Computed values

- Ba3FeSn2O9 (P-3m1), yttrium incorporated on the barium sublattice (site 2 of 2), 1 out of 9: DFT-r2SCAN N(E) within ~0.4 eV of EF 0.056 states/eV per atom, spin polarisation in the vicinity of the Fermi level 96.16 %, net magnetic moment of the simulation cell (spin only) 13 μ_B, maximum spin magnetic moment on a single atom 3.900 μ_B
- CaMgAg2Au3 (C2): r2SCAN+D3(BJ)-ATM+SOC calculated energy band gap 0.00 eV
- Co3Si (P6_3/mmc), ruthenium incorporated on the cobalt sublattice, 1 out of 18: DFT-r2SCAN cell length a 4.920 angstrom, cell parameter along the c axis 3.932 angstrom, average of the 12 shortest interatomic distances from the doping site 2.489 angstrom, change in cell volume per atom 1.973 %
- TaMoS3Se (P-3m1), neutral tantalum antisite on the molybdenum site, 36-atom simulation cell: optB88-vdW N(E) within ~0.4 eV of EF 0.426 states/eV per atom
- MgZr3 (P4/mmm), hafnium incorporated on the zirconium sublattice (next to 12 Zr), 1 out of 27: SOGGA substitution energy E_sub -0.06 eV
- Fr2PdF4 (P4/mmm), copper incorporated on the palladium sublattice, 1 out of 4: r2SCAN+D3(BJ)-ATM net magnetic moment of the simulation cell (spin only) 1 μ_B, maximum spin magnetic moment on a single atom 0.739 μ_B
- Hf3ZrS8 (R-3m), 2D form, 1 ML: r2SCAN+D3(BJ) energy of cleavage 0.30 J m⁻²
- Nb13Rh3 (Amm2): N12 N(E) within ~0.4 eV of EF 0.880 states/eV per atom
- TaNbC2 (P4/nmm), neutral tantalum-site vacancy, 32-atom simulation cell: r2SCAN+SOC N(E) within ~0.4 eV of EF 0.303 states/eV per atom
- In2Ga2Al3N7 (R3m), neutral aluminum-site vacancy (site 1 of 3), 42-atom supercell, elemental reference states: DFT-HSE06 (remark: doubtful: it includes the strain energy of another functional's geometry) defect formation energy 8.98 eV
- MnAu2Ag6 (C2/m): PBEsol+DMFT highest long-lived on-site d-electron moment in the paramagnetic (PM) phase 3.841 μ_B, largest instantaneous d-electron local moment 3.917 μ_B
- MgZn2CoF8 (P-1): DFT-PBEsol (remark: doubtful) harmonic mean of the directional hole effective masses 7.846 m₀
- RuNi5 (Pmmn): PET-OMat-S (machine-learned potential) K0 190 GPa
- Pd6CuZn2 (Fmmm), (100) surface, 8.0 Å film: DFT-PBEsol (remark: doubtful) N(E) within ~0.2 eV of EF 0.718 states/eV per atom
- Sc6GaAl (Amm2): DFT-r2SCAN calculated energy band gap 0.00 eV
- TaW3Se7Te (P3m1), neutral tungsten-site vacancy (site 3 of 3), 48-atom supercell, elemental reference states: OFR2 (remark: doubtful: it includes the strain energy of another functional's geometry) defect formation energy 4.73 eV
- Ti2Mn2Rh2GaAl (P-4m2), neutral titanium-site vacancy (site 1 of 2), 32-atom supercell, elemental reference states: r2SCAN+rVV10 (remark: doubtful: it includes the strain energy of another functional's geometry) defect formation energy 0.34 eV
- NbS3-I (P-1), sheet, 1 layer: r2SCAN+D3(BJ) energy of cleavage 0.39 J m⁻²
- NbMo5 (C2/m), neutral molybdenum-site vacancy (site 3 of 3), Nb-rich limit, 36-atom supercell: PET-MAD-S 1.6 (machine-learned potential) defect formation energy 2.99 eV
- 2H-WTe2: mTASK calculated width of the largest electronic gap close to EF 1.139 eV, calculated HOMO-LUMO energy gap ΔEHL 1.139 eV; vs measured: WTe2 (Pmn21): band gap = 0.07 eV (nanostructure, 1 layer, micro-focus laser ARPES at 30-40 K)
- Sb2Te3, lead incorporated on the antimony sublattice in a sheet, 25% Pb-doped: LAK calculated width of the largest electronic gap close to EF 0.768 eV, calculated HOMO-LUMO energy gap ΔEHL 0.000 eV
- Hf3TiS4Se4, sheet: DFT-PBEsol E_vac − E_VBM 5.59 eV
- RhCo7 (P-6m2), nickel incorporated on the cobalt sublattice (site 2 of 3), 1 out of 21: DFT-PBEsol N(E) within ~0.4 eV of EF 1.087 states/eV per atom, spin polarisation in the vicinity of the Fermi level -30.12 %, net magnetic moment of the simulation cell (spin only) 34.99 μ_B, maximum spin magnetic moment on a single atom 1.746 μ_B
- Sb2InSe4Cl (P-1): DFT-PBEsol (remark: doubtful) b lattice parameter 6.717 angstrom